{"formula": "MgMn2Se3", "sg": "Cmcm", "case": "under biaxial strain of +3% in the (001) plane", "xc": "DFT-PBEsol", "calculated bandgap energy [eV]": 0.92}
{"formula": "NiAuSn6Bi2", "sg": "C2", "case": "under biaxial strain of -1.5% in the (010) plane", "xc": "DFT-PBEsol", "maximum distance from Ni to its first-shell neighbors [Å]": 2.762, "strain perpendicular to the (010) plane [%]": 1.439}
{"formula": "NaBeSb", "sg": "P6_3/mmc", "xc": "SevenNet-0+D3(BJ) (machine-learned potential)", "average volume per atom [Å³/atom]": 22.0, "experiment": "volume 23.10 Å³/atom (diffraction)"}
{"formula": "cubic perovskite SrVO3", "xc": "DFT-PBE", "electronic density of states near the Fermi level (within about 0.2 eV) [states/eV per atom]": 0.339}
{"formula": "Mo2SSe3", "sg": "P3m1", "xc": "PBE+D3(BJ)", "average volume per atom [Å³/atom]": 19.1}
{"formula": "TeMoO6", "sg": "P4/mmm", "xc": "PET-OMAD-S (machine-learned potential)", "Hill shear modulus [GPa]": 109.1, "E_VRH [GPa]": 266.9, "C11 [GPa]": 500.9, "C12 [GPa]": 1.07, "C13 [GPa]": -6.75, "C33 [GPa]": 470.3}
{"formula": "SnS2", "sg": "Fd-3m", "case": "+2% strain applied along the [110] axis", "xc": "DFT-PBEsol", "average volume per atom [Å³/atom]": 23.4}
{"formula": "rutile TiO2", "sg": "P42/mnm", "case": "+1.5% biaxial strain in the (110) plane", "xc": "DFT (LDA)", "average volume per atom [Å³/atom]": 10.4, "experiment": "unstrained TiO2 (P42/mnm): volume 10.41 Å³/atom (diffraction)"}
{"formula": "wurtzite AlSb", "sg": "P63mc", "xc": "HSE06@PBE", "calculated direct gap E_g,dir [eV]": 1.496, "experiment": "AlSb (zincblende, F-43m): smallest direct gap 2.3 eV (295 K, critical point E0, electroreflectance)"}
{"formula": "Pb7S6Se", "sg": "C2/m", "case": "+2% uniaxial strain along [001], other dimensions held", "xc": "mBJ", "hole conductivity effective mass (directional harmonic mean) [mₑ]": 0.201}
{"formula": "Ru4Ge3Si", "sg": "R3", "xc": "SCAN", "remark": "doubtful: the gap is so narrow that the bands may be inverted", "m_e* [mₑ]": 1.33}
{"formula": "MoCrB8", "sg": "C2/m", "case": "external pressure of 6 GPa", "xc": "DFT-PBE", "average volume per atom [Å³/atom]": 7.8}
{"formula": "Al2NP", "sg": "R3m", "xc": "DFT-PBEsol", "remark": "without LO-TO splitting", "ω_max(Γ) [cm⁻¹]": 640}
{"formula": "cuprite Cu2O", "case": "+3% strain applied along the [111] axis", "xc": "DFT-PBE", "average volume per atom [Å³/atom]": 13.4, "experiment": "unstrained Cu2O (Pn-3m): volume 12.97 Å³/atom (diffraction)"}
{"formula": "Ag7In5", "sg": "Imm2", "xc": "DFT-PBEsol", "lattice parameter along the a axis [Å]": 3.144, "b lattice parameter [Å]": 27.81, "lattice parameter c [Å]": 5.232, "mass density [g/cm³]": 9.649, "average nearest-neighbor distance [Å]": 2.886, "shortest Ag nearest-neighbour distance [Å]": 2.873}
{"formula": "wurtzite AlN", "sg": "P63mc", "case": "+1% uniaxial strain along [0001]", "xc": "DFT-PBE", "lattice parameter along the a axis [Å]": 3.123, "lattice parameter c [Å]": 5.067, "mass density [g/cm³]": 3.181, "average nearest-neighbor distance [Å]": 1.904, "shortest Al nearest-neighbour distance [Å]": 1.904, "maximum distance from Al to its first-shell neighbors [Å]": 1.923, "experiment": "unstrained AlN (P63mc): density 3.25 g/cm³ (ceramic); unstrained AlN (wurtzite, P63mc): a = 3.11, c = 4.98 Å"}